Simulation summary

MgHf<sub>2</sub>Co<sub>2</sub>Ir<sub>2</sub>Al in P-4m2 | r2SCAN | max. atomic-sphere spin moment m<sub>s</sub> 1.29 μB | stabilization energy of the best altermagnetic state over the best competing magnetic state -0.6 meV per magnetic atom
La<sub>5</sub>Co<sub>2</sub>Cu in I4/mcm | r2SCAN | max. atomic-sphere spin moment m<sub>s</sub> 0.98 μB | stabilization energy of the best altermagnetic state over the best competing magnetic state -4.3 meV per magnetic atom
Sc<sub>6</sub>CoCu<sub>5</sub> in Immm | r2SCAN | max. atomic-sphere spin moment m<sub>s</sub> 1.35 μB
MgMn4O8 in P-1 | r²SCAN+U | max. atomic-sphere spin moment m<sub>s</sub> 3.30 μB
Ni<sub>12</sub>Ga<sub>3</sub>As in P4/mmm | r2SCAN | max. atomic-sphere spin moment m<sub>s</sub> 0.38 μB
K<sub>3</sub>Cu<sub>2</sub>HgF<sub>9</sub> in C2 | r²SCAN+U | max. atomic-sphere spin moment m<sub>s</sub> 0.79 μB | stabilization energy of the best altermagnetic state over the best competing magnetic state -4.8 meV per magnetic atom
Nb<sub>3</sub>Mn<sub>8</sub>Si in P3m1 | r2SCAN | max. atomic-sphere spin moment m<sub>s</sub> 2.76 μB
Zr2Co2Zn in P4/mbm | r2SCAN | max. atomic-sphere spin moment m<sub>s</sub> 1.18 μB | stabilization energy of the best altermagnetic state over the best competing magnetic state -1.2 meV per magnetic atom
NbCoPt<sub>2</sub> in Pmmn | r2SCAN | max. atomic-sphere spin moment m<sub>s</sub> 1.79 μB
Rb<sub>3</sub>Zn<sub>2</sub>NiF<sub>9</sub> in P-3m1 | r²SCAN+U | max. atomic-sphere spin moment m<sub>s</sub> 1.76 μB
CaMnAgP in P4/nmm | r2SCAN | max. atomic-sphere spin moment m<sub>s</sub> 3.45 μB
Na3ReF8 in I4/mmm | r2SCAN | max. atomic-sphere spin moment m<sub>s</sub> 1.09 μB
CuNiMnO<sub>4</sub> in Imma | r²SCAN+U | max. atomic-sphere spin moment m<sub>s</sub> 2.66 μB
perovskite GdGaO<sub>3</sub> | r2SCAN | max. atomic-sphere spin moment m<sub>s</sub> 6.86 μB | stabilization energy of the best altermagnetic state over the best competing magnetic state -0.6 meV per magnetic atom
cubic Cu<sub>3</sub>B<sub>7</sub>O<sub>13</sub>Cl | r²SCAN+U | max. atomic-sphere spin moment m<sub>s</sub> 0.77 μB | splitting between spin-up and spin-down bands averaged over the top 1 eV of filled states 0.004 eV | mean spin-splitting energy over the first 1 eV of the unoccupied bands 0.00 eV | stabilization energy of the best altermagnetic state over the best competing magnetic state 1.7 meV per magnetic atom
CoRh5 in Pmmm | r2SCAN | max. atomic-sphere spin moment m<sub>s</sub> 2.18 μB
TiFe<sub>6</sub>Ge<sub>6</sub> in P6/mmm | r2SCAN | max. atomic-sphere spin moment m<sub>s</sub> 2.51 μB | stabilization energy of the best altermagnetic state over the best competing magnetic state -306 meV per magnetic atom [measured: ordered moment 1.68 μB (for Fe, 2 K, powder neutron diffraction)]
Cu<sub>6</sub>CrO<sub>8</sub> in Pm-3 | r²SCAN+U | max. atomic-sphere spin moment m<sub>s</sub> 2.07 μB
Zn<sub>2</sub>MnS<sub>3</sub> in Cc | r2SCAN | max. atomic-sphere spin moment m<sub>s</sub> 4.15 μB | stabilization energy of the best altermagnetic state over the best competing magnetic state -2.1 meV per magnetic atom
Co2ZnGe in P4/mmm | r2SCAN | max. atomic-sphere spin moment m<sub>s</sub> 0.81 μB | stabilization energy of the best altermagnetic state over the best competing magnetic state -8.9 meV per magnetic atom
Fe<sub>4</sub>CoIr<sub>5</sub> in Pmmm | r2SCAN | max. atomic-sphere spin moment m<sub>s</sub> 3.26 μB
BaBi<sub>4</sub>Cu<sub>3</sub>O<sub>12</sub> in Im-3 | r²SCAN+U | max. atomic-sphere spin moment m<sub>s</sub> 0.62 μB
C<sub>20</sub>H<sub>10</sub>CoN<sub>12</sub> in P-1 | r²SCAN+rVV10 | max. atomic-sphere spin moment m<sub>s</sub> 2.57 μB
Zr2MnGa2 in P4/mbm | r2SCAN | max. atomic-sphere spin moment m<sub>s</sub> 3.85 μB | stabilization energy of the best altermagnetic state over the best competing magnetic state -44 meV per magnetic atom
Ti2Cr4Ga3C3 in C2/c | r2SCAN | max. atomic-sphere spin moment m<sub>s</sub> 1.50 μB | stabilization energy of the best altermagnetic state over the best competing magnetic state -125 meV per magnetic atom
NbMnSi in P-62m | r2SCAN | max. atomic-sphere spin moment m<sub>s</sub> 2.82 μB
V<sub>6</sub>GaSn in Pm-3 | r2SCAN | max. atomic-sphere spin moment m<sub>s</sub> 1.34 μB
Sr<sub>5</sub>Fe<sub>3</sub>F<sub>19</sub> in Cc | r²SCAN+U | max. atomic-sphere spin moment m<sub>s</sub> 4.09 μB | splitting between spin-up and spin-down bands averaged over the top 1 eV of filled states 0.007 eV | mean spin-splitting energy over the first 1 eV of the unoccupied bands 0.00 eV | stabilization energy of the best altermagnetic state over the best competing magnetic state 0.0 meV per magnetic atom
Fe<sub>2</sub>Rh<sub>3</sub>Pt<sub>2</sub> in Cmmm | r2SCAN | max. atomic-sphere spin moment m<sub>s</sub> 3.28 μB
NbCrB<sub>3</sub> in Cmcm | r2SCAN | max. atomic-sphere spin moment m<sub>s</sub> 1.69 μB
K<sub>2</sub>Cu<sub>2</sub>PaSe<sub>4</sub> in C2/m | r²SCAN+rVV10 | max. atomic-sphere spin moment m<sub>s</sub> 0.97 μB
Co<sub>2</sub>(CO<sub>3</sub>)Cl<sub>2</sub> in P2<sub>1</sub>/m | r²SCAN+U+rVV10 | max. atomic-sphere spin moment m<sub>s</sub> 2.58 μB | stabilization energy of the best altermagnetic state over the best competing magnetic state -7.0 meV per magnetic atom